Calculated properties

When InGaO3 (P63/mmc) is measured, the volume is 11.42 Å³/atom (diffraction). According to PBE, rhombohedral InGaO₃ (R3c) has a volume of 11.6 Å³/atom. According to optB88-vdW, trigonal ZrSSe (P3̄m1) has a volume of 24.6 Å³/atom. At the SevenNet-l3i5 (machine-learned potential) level, rhombohedral Cs₂Zn₃ZrF₁₂ (R3̄m) ((0001)-plane biaxial strain: +2.4%) shows a volume of 18.3 Å³/atom. According to PBE+U, monoclinic NaFe₅Ta₄O₁₈ (Cm) has a volume of 11.2 Å³/atom.